Task: estimate the DFT (PBE) result for a film with its surfaces parallel to the (001) planes of ScLuO₃ (scandium lutetium oxide) (approximately 12 Å thick, indexed in the ordered unit cell, with Se on the outermost O sites).
Answer: valence band maximum below the vacuum level 4.92 eV

Q: What does CHGNet 0.3.0+D3(BJ) (machine-learned potential) give for Sb2 Te3 (R3̄m, #166)?
A: The average volume per atom is 31.6 Å³ per atom.
Measurements on Sb2 Te3 (R-3m) find a volume of 31.97 Å³/atom (302 K, diffraction).

Q: What does DFT (PBE) give for a film with its surfaces parallel to the (010) planes of ordered Ba₀.₅Sr₀.₅Mg (approximately 8 Å thick, indexed in the ordered unit cell, with Rb on the outermost Ba sites)?
A: The DOS near EF (about ±0.2 eV) is 0.904 states/eV per atom.

Q: What does PET-OMat-S (machine-learned potential) give for a (010)-oriented surface of Co1 Ge1 Ni1 Si1 (Pmn2₁, #31) (thickness t = 15.9 Å)?
A: The surface energy γ is 1.84 J m-2.

Task: estimate the revPBE result for the Y-Ni-Pd-Al compound Y₃NiPd₂Al₃ (P6̄, #174) (remark: doubtful: it includes the strain energy of another functional's geometry).
Answer: energy relative to the composition-weighted average of YPdAl and YNiAl in their P6̄2m forms 11.65 meV per atom

Task: estimate the DFT (PBEsol) result for B1 P1 Ta2 (R3̄m, #166).
Answer: DOS near EF (about ±0.2 eV) 0.373 states/eV per atom, Fermi-surface average of vF 4.511 10⁵ m/s, Hill-averaged shear modulus GH 132.3 GPa, aggregate Young's modulus Y (VRH) 330.9 GPa, single-crystal elastic constant C11 386.3 GPa and single-crystal elastic constant C12 110.6 GPa

Q: What does r2SCAN meta-GGA give for a (100)-oriented surface of HfCoNiSi₂ (hafnium cobalt nickel silicide) (P4/nmm, #129) (thickness t = 3.7 Å)?
A: The DOS near EF (about ±0.2 eV) is 0.717 states/eV per atom.

Q: What does DFT (PBEsol) give for the Y-Cu compound YCu₂ (Imma, #74)?
A: The average volume per atom is 17.1 Å³ per atom.
When YCu2 (Imma) is measured, the volume is 18.07 Å³/atom (diffraction).

Task: estimate the DFT (PBE) result for a V_Ga (q = 0) center in GaAs (gallium arsenide) (P3̄m1, #164) (supercell of 36 atoms).
Answer: average nearest-neighbor outward relaxation at the defect site 0.012 Å and greatest distance moved by any host atom 0.278 Å

Q: What does DFT (PBE) give for As2 Cr1 Cs1 Te7 (C2, #5) (remark: doubtful: the gap is so narrow that the bands may be inverted)?
A: The average electron effective mass is 0.27 m_e.

Task: estimate the SCAN result for a Liᵢ (q = 0) center in ordered Sn₀.₂Ge₀.₇Si₀.₁ (Cm, #8) (30-atom simulation cell, with respect to the elemental phases) (remark: doubtful: it includes the strain energy of another functional's geometry).
Answer: E_form -0.23 eV

Task: estimate the MS2 result for rock salt ScN.
Answer: average volume per atom 11.4 Å³ per atom
As measured, it has a volume of 11.46 Å³/atom (diffraction).

Task: estimate the DFT (PBEsol) result for Zr₂CoNi₃Si₄ (zirconium cobalt nickel silicide) (C222, #21).
Answer: average volume per atom 13.4 Å³ per atom

Task: estimate the SevenNet-0 (machine-learned potential) result for Co1 Ge1 Ni1 Si3 (R3m, #160).
Answer: E_f -0.38 eV per atom

Task: estimate the MEAM (force field) result for the Fe-Mn compound FeMn (P4/mmm, #123).
Answer: average volume per atom 12.1 Å³ per atom

Task: estimate the SCAN result for α-LiIO₃.
Answer: computed largest eigenvalue gap in the neighborhood of the Fermi level 3.928 eV and computed HOMO-LUMO gap 3.928 eV
Experiment gives LiIO3 (P63) a band gap of 4.37 eV (298 K).

Task: estimate the HSE06@PBE result for rock-salt ZnO (Fm-3m).
Answer: computed bandgap 2.72 eV
In experiments on ZnO (P63mc), the band gap is 3.3 eV (298 K).

Task: estimate the DFT (PBE) result for α-cristobalite GeO₂.
Answer: lattice parameter a 5.094 Å, cell parameter along the c axis 7.299 Å, density ρ 3.670 g/cm^3, average nearest-neighbor distance 1.766 Å and minimum distance between any two atoms 1.766 Å
When it is measured, a = 4.99, c = 7.06 Å (α-cristobalite type). When GeO2 (phase not stated) is measured, the density is 4.25 g/cm³.

Q: What does DFT (PBEsol) give for a (010)-oriented surface of alpha′-Ga₂S₃ (Cc, #9) (thickness t = 9.8 Å)?
A: The computed smallest valence-to-conduction band gap at the same k-point is 1.827 eV.
Experimentally, bulk Ga2S3 (Cc) has a band gap of 2.8 eV.

Task: estimate the DFT (PBEsol) result for a Pb_Sn center in Hf-Zr-Sn compound Hf₃Zr₂Sn (Pmm2, #25) (25% Pb doping).
Answer: lattice parameter a 3.184 Å, cell parameter along the b axis 15.21 Å, cell parameter along the c axis 5.398 Å, mean dopant–neighbour distance over the 12 closest atoms 3.149 Å and volume change per atom 0.503 %

Q: What does r²SCAN+rVV10 give for Re1 S2 Se2 W1 (Pm, #6)?
A: The DOS near EF (about ±0.4 eV) is 0.368 states/eV per atom.

Q: What does DFT-LDA give for a (112̄0)-oriented surface of Hg3 S2 Te1 (P3m1, #156) (thickness t = 6.4 Å)?
A: The E_vac − E_CBM is 4.73 eV.

Task: estimate the SevenNet-0 (machine-learned potential) result for Al3InBP5 (Cm).
Answer: Hill-averaged shear modulus GH 33.31 GPa, aggregate Young's modulus Y (VRH) 88.84 GPa, largest normal-mode wavenumber at the simulation cell's Brillouin-zone center 574.2 1/cm, Poisson's ratio (Hill) 0.333, calculated Vickers hardness (empirical relation) 5.030 GPa and longitudinal sound velocity vl (polycrystalline) 6.599 km s⁻¹

Task: estimate the rev-vdW-DF2 result for a Sb_Te center (next to 3 W) in TaWTe₄ (tantalum tungsten telluride) (P6̄m2, #187) (1 out of 16).
Answer: lattice parameter a 3.614 Å, cell parameter along the c axis 13.74 Å, mean dopant–neighbour distance over the 3 closest atoms 2.769 Å and volume change per atom -1.178 %